We ran GGA-PBE on Mg7Mn (Fm-3m) (remark: not the ground state) and found that its magnetization M is 0.45 μB/atom.
When W2MnAlO8 (Pc) is calculated with r²SCAN, the magnetization M is 0.00 μB/atom.
We ran GGA-PBE on C14 Laves phase TiFe2 (P63/mmc) and found that its magnetization M is 0.86 μB/atom.
When LaFeS3 (Pm-3m) is calculated with r²SCAN, the magnetization M is 0.65 μB/atom.
We ran GGA-PBEsol on MnCoB2 (Pmn21) (ε = +1% along [100], all other strain components zero) and found that its magnetization M is 0.47 μB/atom. Measurements on unstrained Co0.5Mn0.5B (alloy, Pnma) find a saturation moment per atom of 0.4245 μB (VSM).
When Fe2Ni (Fd-3m) is calculated with r²SCAN, the magnetization M is 2.05 μB/atom.
When HfNbRu2O8 (C2/m) is calculated with GGA-PBE, the magnetization M is 0.16 μB/atom.
When Pd2Ni5Au3B2 (F-43m) is calculated with GGA-PBE, the magnetization M is 0.21 μB/atom.